{"compound": "elemental selenium (Se)", "space_group": "C2/m", "system": "at p = 8 GPa", "method": "HSE06+D3(BJ)", "cell volume per atom [Å3/atom]": 19.6, "lab value": "Se (P21/c) at ambient pressure: volume = 29.25 Å³/atom (150 K, diffraction)"}
{"compound": "Co1 Cu7", "space_group": "Fm-3m", "method": "PET-OMat-S (machine-learned potential)", "remark": "not the ground state", "cell volume per atom [Å3/atom]": 11.7}
{"compound": "Ni1 W7", "space_group": "I4/mmm", "method": "PBEsol", "cell volume per atom [Å3/atom]": 15.2}
{"compound": "NiAs-type AlAs", "space_group": "P63/mmc", "method": "r2SCAN", "cell volume per atom [Å3/atom]": 18.1, "lab value": "AlAs (F-43m): volume = 22.67 Å³/atom (diffraction)"}
{"compound": "Nb7Co6", "space_group": "R-3m", "system": "+2% uniaxial strain along [1-100]", "method": "PBEsol", "cell volume per atom [Å3/atom]": 13.9}
{"compound": "LuAg7O12", "space_group": "Im-3", "method": "SevenNet-l3i5 (machine-learned potential)", "cell volume per atom [Å3/atom]": 12.5}
{"compound": "B1 Hf1 Zr1", "space_group": "P2/m", "system": "biaxially strained by -0.8% in the (001) plane", "method": "r2SCAN", "cell volume per atom [Å3/atom]": 16.4}
{"compound": "Ca1 Co1 Ga2 Ni1", "space_group": "P42/mmc", "method": "r2SCAN", "cell volume per atom [Å3/atom]": 16.4}
{"compound": "Fe1 Hf1 Sb1", "space_group": "P63mc", "method": "PBEsol", "cell volume per atom [Å3/atom]": 17.4}
{"compound": "WSe2", "space_group": "P-6m2", "system": "+3% biaxial strain in the (0001) plane", "method": "rev-vdW-DF2", "cell volume per atom [Å3/atom]": 22.3, "lab value": "unstrained WSe2 (P63/mmc): volume = 20.15 Å³/atom (diffraction)"}
{"compound": "CsCl-type strontium monotelluride", "space_group": "Pm-3m", "system": "at p = 1 GPa", "method": "r2SCAN", "cell volume per atom [Å3/atom]": 33.2}
{"compound": "Ba2YAuO6", "space_group": "Fm-3m", "method": "r²SCAN+D3(BJ)-ATM", "cell volume per atom [Å3/atom]": 14.7}